{"formula": "Sc3Si2N3O4", "sg": "I-4m2, tetragonal", "xc": "PBE0", "computed energy gap [eV]": 3.4}
{"formula": "Ta6NbC7", "sg": "Immm, orthorhombic", "case": "-2% (010) biaxial strain", "xc": "DFT (r2SCAN)", "unit-cell parameter a [angstrom]": 3.091, "unit cell dimension b [angstrom]": 4.496, "cell parameter along the c axis [angstrom]": 21.66, "volumetric mass density [g/cm3]": 13.93, "mean nearest-neighbour distance [angstrom]": 2.183, "shortest Ta–neighbor distance in the first coordination shell [angstrom]": 2.176}
{"formula": "NdRh3C", "sg": "Pm-3m, cubic", "case": "+1.5% (001) biaxial strain", "xc": "DFT (r2SCAN)", "elastic strain energy [meV atom⁻¹]": 5.382, "⟨σ_∥⟩ (tension positive) [GPa]": 3.988}
{"formula": "NbW2S6", "case": "isolated sheet, -2.4% uniaxial strain along the shortest lattice vector", "xc": "GFN1-xTB (tight binding)", "D(E) averaged from about 0.2 eV below to about 0.2 eV above E_F [states/eV per atom]": 0.662, "elastic strain energy [meV atom⁻¹]": 5.277, "uniaxial stress (tension positive) [N/m]": -2.324}
{"formula": "BiScO3", "sg": "R3m, rhombohedral", "xc": "DFT (PBEsol)", "cell volume per atom [Å³ per atom]": 14, "expt.": "BiScO3 (C2): volume = 13.73 Å³/atom (diffraction)"}
{"formula": "ordered Ga0.5Al0.5N", "sg": "R-3m, rhombohedral", "case": "at 6 GPa", "xc": "DFT (PBEsol)", "static dielectric constant": 27}
{"formula": "PdPt3SiGe3", "sg": "Pm, monoclinic", "xc": "DFT (PBE)", "computed energy gap [eV]": 0.0}
{"formula": "In6AlBN8", "sg": "P-42m", "xc": "GFN1-xTB (tight binding)", "bulk modulus [GPa]": 93}
{"formula": "ordered Ga0.25Al0.75As", "sg": "Pm, monoclinic", "xc": "hybrid DFT (HSE06)", "computed energy gap [eV]": 2.0, "expt.": "Ga0.25Al0.75As (alloy, F-43m): band gap = 2.0 eV (300 K, indirect, Schottky barrier photoresponse)"}
{"formula": "In2AlSb3", "sg": "P3m1, trigonal", "xc": "PET-MAD-S 1.6 (machine-learned potential)", "cell volume per atom [Å³ per atom]": 33}
{"formula": "HgAs2O6", "sg": "P-31m, trigonal", "case": "+1.5% (0001) biaxial strain", "xc": "PET-OMat-S (machine-learned potential)", "remark": "without LO-TO splitting", "highest Γ-point phonon frequency [cm⁻¹]": 680}
{"formula": "SnO2", "sg": "R32, rhombohedral", "xc": "DFT (PBE)", "remark": "without LO-TO splitting", "highest Γ-point phonon frequency [cm⁻¹]": 811, "expt.": "SnO2 (rutile, P42/mnm): highest zone-centre phonon = 776 cm⁻¹ (single crystal, B2g, Raman)"}
{"formula": "S", "sg": "Pm-3m, cubic", "case": "+1.5% [111] uniaxial strain, lateral dimensions fixed", "xc": "vdW-DF-C09", "remark": "doubtful: the k-mesh, or the interpolation on it, may be too coarse", "elastic strain energy [meV atom⁻¹]": 0.940, "uniaxial stress σ (positive in tension) [GPa]": 1.420}
{"formula": "La2ScAlO6", "sg": "Fm-3m, cubic", "xc": "LAK", "cell volume per atom [Å³ per atom]": 12}
{"formula": "NbN", "sg": "Fm-3m, cubic", "case": "at 7.5 GPa", "xc": "optB88-vdW", "remark": "doubtful", "D(E) averaged from about 0.2 eV below to about 0.2 eV above E_F [states/eV per atom]": 0.454}
{"formula": "B2 ScRu", "sg": "Pm-3m, cubic", "xc": "PET-OMAD-S (machine-learned potential)", "remark": "without LO-TO splitting", "highest Γ-point phonon frequency [cm⁻¹]": 215}
{"formula": "2H-Au", "xc": "DFT-LDA", "cell volume per atom [Å³ per atom]": 17, "expt.": "volume = 17.77 Å³/atom (diffraction)"}
{"formula": "Sc3Ga2AlN6", "sg": "Cm, monoclinic", "case": "at 8 GPa", "xc": "DFT (PBE)", "hole eff. mass (directional harmonic avg.) [m0]": 0.583}
{"formula": "ScTaO4", "sg": "P-4m2", "case": "at 9 GPa", "xc": "HSEsol", "computed energy gap [eV]": 4.0}
{"formula": "InF3", "sg": "Pm-3m, cubic", "case": "-3% (110) biaxial strain", "xc": "DFT-LDA", "elastic strain energy [meV atom⁻¹]": 16.18, "⟨σ_∥⟩ (tension positive) [GPa]": -5.192}
{"formula": "half-Heusler TaFeSb", "xc": "WC", "computed energy gap [eV]": 0.8, "expt.": "band gap = 0.53 eV (room-temperature FTIR reflectance)"}
{"formula": "AgCuVO3", "sg": "Pnna, orthorhombic", "xc": "DFT (r2SCAN)", "largest atomic spin magnetic moment [μB]": 1.290}
{"formula": "NaBiTi2O6", "sg": "P4/mmm, tetragonal", "xc": "r2SCAN+rVV10", "remark": "doubtful", "hole eff. mass (directional harmonic avg.) [m0]": 1.446}
{"formula": "ordered Mg0.25Cd0.25Zn0.5O", "sg": "C2, monoclinic", "case": "ordered C2 structure", "xc": "MACE-MPA-0 (machine-learned potential)", "ΔE_f [eV/atom]": -1.7}